DFT results

- KN3 [P4/mmm, tetragonal], at the lattice parameters of RbN3: GGA-PBEsol computed energy gap 3.57 eV
- Rb2In2PbSn [P4mm, tetragonal]: BLYP (remark: doubtful) N(E) within ~0.4 eV of EF 0.418 states/eV per atom
- B2NP [R3m, rhombohedral], -0.75% (0001) biaxial strain: DFT-LDA (remark: doubtful: the gap is so narrow that the bands may be crossed or inverted) computed energy gap 0.10 eV
- Ga3AlP4 [R3m], -2.4% uniaxial strain along [0001]: GGA-PBEsol total energy per atom referenced to zero strain 5.995 meV atom⁻¹, tension-positive uniaxial stress -3.799 GPa
- A15 Ti3Ir [Pm-3n], +3.6% biaxial strain in the (001) plane: DFT-LDA V/N 15.1 Å^3/atom; vs expt.: unstrained Ti3Ir (Pm-3n): volume = 15.71 Å³/atom (diffraction)
- BaYAg2 [P4/mmm, tetragonal]: vdW-DF-cx N(E) within ~0.4 eV of EF 0.783 states/eV per atom
- PbSi3CGe3 [Pmm2], +3.6% biaxial strain in the (100) plane: GFN1-xTB (tight binding) N(E) within ~0.2 eV of EF 0.037 states/eV per atom, total energy per atom referenced to zero strain 24.54 meV atom⁻¹, average in-plane normal stress (+ tensile, − compressive) 4.725 GPa
- V2Ir3Mg [P4/mmm], on the lattice of V2Ir3Al: GGA-PBEsol out-of-plane (c-axis) ρλ product 10.61 10⁻¹⁶ Ω m²
- ZrMo [P4/nmm, tetragonal]: GGA-PBEsol N(E) within ~0.2 eV of EF 0.989 states/eV per atom, Drude ħω_p (rms average over x, y and z) 5.488 eV, free-carrier plasma energy in the ab plane 5.885 eV, c-axis Drude plasma frequency 4.595 eV, mean ρ0 × λ over crystal directions 8.487 10⁻¹⁶ Ω m², in-plane ρλ product 7.281 10⁻¹⁶ Ω m²
- ZnScAlSSe3 [P1, triclinic]: GGA-PBEsol static relative permittivity 9.6
- Cs4BeSb2 [R-3m, rhombohedral]: GGA-PBEsol V/N 48.1 Å^3/atom
- Ba2Sr2ZnAu [P-4m2, tetragonal]: AM05 (remark: doubtful: it includes the strain energy of another functional's geometry) enthalpy of mixing ΔH_mix from the P4/mmm end members Sr4ZnAu and Ba4ZnAu 0.641 meV atom⁻¹
- NiAs-type AlAs, ε = +2% along [0001], all other strain components zero: DFT-LDA (remark: without LO-TO splitting) highest phonon wavenumber at q = 0 (without LO–TO splitting) 360 cm^-1; vs expt.: unstrained AlAs (zinc blende, F-43m): highest zone-centre phonon = 363 cm⁻¹ (Raman)
- Bi2S2Se [R3m, rhombohedral]: HSE06+D3(BJ) V/N 25.5 Å^3/atom
- KAgCdSeS [P-1, triclinic]: GGA-PBEsol reciprocal of the direction-averaged inverse hole effective mass 0.860 m_0, Voigt–Reuss–Hill shear modulus 7.42 GPa, Hill Young's modulus EH 19.83 GPa, highest zone-center phonon frequency of the computed cell 344.4 cm^-1, Poisson's ratio from the Hill-averaged bulk and shear moduli 0.336, polycrystalline P-wave velocity 2.552 km/s
- Ag2PbTe3 [Imm2, orthorhombic]: SOGGA ΔHf 0.03 eV atom⁻¹
- WTa [Fd-3m, cubic]: HSE03 N(E) within ~0.2 eV of EF 0.677 states/eV per atom
- Zn3Al [R-3m]: HSE06 hybrid DFT (remark: doubtful) N(E) within ~0.2 eV of EF 0.260 states/eV per atom, average band velocity magnitude at EF 11.58 10⁵ m/s
- La2PtCu [Amm2, orthorhombic], -3.6% biaxial strain parallel to (100), zero out-of-plane strain: GGA-PBEsol N(E) within ~0.2 eV of EF 0.942 states/eV per atom, average band velocity magnitude at EF 3.425 10⁵ m/s, total energy per atom referenced to zero strain 32.50 meV atom⁻¹, average in-plane normal stress (+ tensile, − compressive) -6.370 GPa
- GaAl2PAs2 [P3m1, trigonal], -1.2% (0001) biaxial strain: GFN1-xTB (tight binding) V/N 21.8 Å^3/atom
- LuAlO3 [R3c, rhombohedral]: r2SCAN+D3(BJ)-ATM ΔHf -3.60 eV atom⁻¹
- Mg5S3Se2 [Cm]: BLYP ΔHf -1.58 eV atom⁻¹
- Cu2Se [Pn-3m, cubic]: HSE06 hybrid DFT cell parameter a 5.244 Å, crystal density 4.745 g/cm³, mean NN distance 2.271 Å, mean separation ⟨d⟩ between selenium and its 4 closest neighbors 2.271 Å; vs expt.: Cu2Se (cubic C1, Fm-3m): density = 6.84 g/cm³
- Ga2Sb2Te5Se [Cm, monoclinic]: r2SCAN+D3(BJ) V/N 32.4 Å^3/atom
- ScNaTe2 [R3m, rhombohedral]: GGA-PBEsol average electron effective mass 0.68 m_0
- Ca3Ga2O6 [I4/mmm], at 6 GPa: GGA-PBEsol (remark: without LO-TO splitting) highest phonon wavenumber at q = 0 (without LO–TO splitting) 723 cm^-1
- Cd2Zn2S3Se [P3m1, trigonal]: MS1 reciprocal of the direction-averaged inverse hole effective mass 0.421 m_0
- AgBS2 [Cc, monoclinic], under 4 GPa: r2SCAN0 computed energy gap 2.62 eV
- Na2TiTeO6 [R3, rhombohedral]: GLLB-SC computed minimum direct band gap 5.188 eV
- ordered In0.5Ga0.5P [Cmmm, orthorhombic], under 3 GPa: r2SCAN+D3(BJ) static relative permittivity 10.8
- GeAsSe [Pnna, orthorhombic], -3% (001) biaxial strain: HSE06+D3(BJ) computed minimum direct band gap 2.652 eV
- ScPd2Zn3 [P6/mmm]: HSEsol computed energy gap 0.00 eV